Simulation summary

PBEsol run on AuAgF6 (#148) (remark: doubtful) finished: static dielectric constant = 18
PET-OMat-S (machine-learned potential) run on CsCo2P2 (#139) finished: formation energy = -0.6 eV/atom
HSE06 run on Pb4MgTeSe4 (I4/m), on the lattice of Pb4CdTeSe4 finished: calculated band gap = 1.4 eV
PBEsol run on Sr3Li (#221) finished: calculated band gap = 0.0 eV
r2SCAN run on TiAs2O6F2 (P-3) (remark: doubtful) finished: hole mass (harmonic mean over directions) = 4.158 m_e
PBEsol run on CdZn5S4Se2 (#156) finished: calculated smallest direct gap = 1.338 eV
r2SCAN+D3(BJ) run on Cs3WO3F3 (#146) finished: lowest optical phonon at the zone centre (negative if imaginary) = 39.83 cm⁻¹, mean electronic relative permittivity = 2.621, long-wavelength refractive index (mean over directions) = 1.619, birefringence (extraordinary less ordinary index) = -0.056
PET-OMAD-S+D3(BJ) (machine-learned potential) run on 2H-tungsten disulfide, [1-100] axis strained by -4.5%, remaining dimensions unchanged finished: energy relative to the unstrained cell = 30.19 meV/atom, uniaxial stress, positive in tension = -13.62 GPa
HSE06 run on rhombohedral Al4C3 (R-3m), +5.4% shear strain between [0001] and [11-20] (remark: without LO-TO splitting) finished: highest zone-center phonon = 888 cm-1 [expt.: Al4C3 (R-3m): highest zone-centre phonon = 864 cm⁻¹ (the highest of six Raman-active modes, at room temperature, by Raman spectroscopy, on a powder)]
r2SCAN+D3(BJ)-ATM run on CuGaSeS (#9) finished: hole mass (harmonic mean over directions) = 0.341 m_e, energy of mixing from CuGaSe2 and CuGaS2 in the I-42d structure = 4.603 meV/atom
LDA run on Ag3AsO4 (P-43n), +3% biaxial strain in the (001) plane finished: density of states within about 0.4 eV of the Fermi level = 0.309 states/eV per atom
HSE06 run on GeSi5C6 (#115), cell parameters taken from SnSi5C6 finished: calculated band gap = 2.2 eV
WC+SOC run on gamma-molybdenum monocarbide (#187), (0001) plane strained biaxially by -2% finished: calculated band gap = 0.0 eV [expt.: unstrained MoC (phase not stated): band gap = 0 eV (a metal, no gap)]
LDA run on RuSF (#156) finished: density of states within about 0.2 eV of the Fermi level = 1.105 states/eV per atom, mean Fermi velocity = 1.343 10⁵ m/s, spin polarisation near the Fermi level = -5.17 %, largest spin moment on one atom = 0.094 μB
PBEsol run on HfIrPtNi (#47), cell parameters taken from TiIrPtNi finished: magnetic moment = 0.0 μB/atom
HSE06 run on NaAgC2 (#187) finished: volume = 23 Å³/atom
WC run on ZnAlPO (#29) finished: calculated band gap = 1.2 eV
v2-sregTM run on InB5P6 (#146) finished: electron effective mass = 0.34 m_e
HSE06 run on NbRuNiCu (Pmmm) finished: lowest optical phonon at the zone centre (negative if imaginary) = 153.1 cm⁻¹
vdW-DF2 run on RaSr2Se3 (P-3m1), -1% biaxial strain in the (11-20) plane finished: volume = 36 Å³/atom
HSE06+BSE run on sodium gallate (#122), (100) plane strained biaxially by -1% finished: refractive index at 589 nm with excitons = 1.863
rVV10 run on ZrSnS3Te (#156) finished: density of states within about 0.2 eV of the Fermi level = 0.162 states/eV per atom
LDA run on RuIr7 (#225) finished: volume = 14 Å³/atom
PBEsol run on Ba2OsInO6 (#225) (remark: not the ground state) finished: lowest optical phonon at the zone centre (negative if imaginary) = -58.67 cm⁻¹